compound; symmetry; system; lab value; theory; remark; calculated band gap [eV]
InB4N5; Imm2; -; -; HISS+SOC; -; 3.84
Mg4ZnCdS6; C2/m; P = 10 GPa; -; LDA; -; 1.60
ordered MgS0.6Se0.4; Cm; +2.4% (001) biaxial strain; -; r²SCAN+rVV10; -; 3.45
Al2BAs3; I-4m2; +1.5% biaxial strain in the (001) plane, other dimensions held; -; DSH; -; 1.54
In2GaAsSb2; P-4m2; P = 2 GPa; -; HISS; -; 0.77
CsY2TlSe4; P-6m2; uniaxial strain ε = -1% along [0001]; -; optB88-vdW; -; 1.55
zinc hexafluorostannate (ZnSnF6); R-3; +1.5% (0001) biaxial strain; -; r²SCAN+D3(BJ); -; 4.67
BaPbBO3Br; P3; +2.4% biaxial strain in the (0001) plane; -; HSE06; -; 5.13
PdAl2; P-62m; -; -; PBEsol; -; 0.00
SnPbSi2O8; P2/m; -; -; LDA; -; 0.67
ordered Ti0.5Zr0.5O2; Pmc21; at the lattice parameters of TiGeO4; unstrained Ti0.5Zr0.5O2 (alloy, Pbcn): band gap 3.65 eV (diffuse reflectance at room temperature); DD-r²SCANH; -; 5.35
2H delafossite copper aluminum oxide; -; -0.8% (10-10) biaxial strain; -; HSEsol; -; 3.69
Ruddlesden-Popper barium orthostannate; I4/mmm; +1% axial strain along [001] at fixed cross-section; -; GW (G₀W₀@HSE06); -; 5.02
epsilon-indium sulfide; -; -; In2S3 (I41/amd): band gap 2.1 eV; mTASK; -; 1.90
La6BiS12; R-3; -; -; PBEsol; -; 0.00
ordered Sr0.5Ca0.5Zn2Bi2; C2/m; -; -; r2SCAN; -; 0.00
ordered CaS0.5Te0.5; P4/mmm; -; -; DD-PBE0; -; 2.82
CsAlTe2; C2/c; -; -; LDA; -; 1.90
Y4InZn; P4/mmm; on the lattice of Y4AuZn; -; HSE06; -; 0.00
Rh5Co; P4/mmm; P = 6 GPa; -; BLYP+SOC; -; 0.00
ordered FrRb2I0.5Br2.5; C2/m; -; -; HSE06; -; 4.71
ordered EuHf0.5Zr0.5P2; P2/m; -; -; HSE06; not the ground state; 0.00
ordered W0.5Mo0.5Si1.25Ge0.75; I4mm; -; -; HSE06; -; 0.00
MgAgCuIn; F-43m; -; -; OFR2; -; 0.00
Si; Ia-3; at 6 GPa; Si (Ia-3) at ambient pressure: band gap 0.03 eV (far-infrared transmission); SG4; -; 0.00
AgSF6; Fm-3m; -; -; LDA+SOC; -; 0.00
AgCuCdSnTe4; I-4; on the lattice of AgCuZnSnTe4; -; PBEsol; -; 0.00
Hf2As2Se; P-3m1; -; -; HSE06; -; 0.19
GdSnN; P4/nmm; P = 2 GPa; -; HSEsol; -; 0.00
AcSeBr; P4/nmm; -; -; HSE06; -; 3.52
dicesium hexachloroplutonate (Cs2PuCl6); P-3m1; -; -; HSE06+SOC; -; 2.96
TaMo8; I4/mmm; at 1.5 GPa; -; M11-L; -; 0.00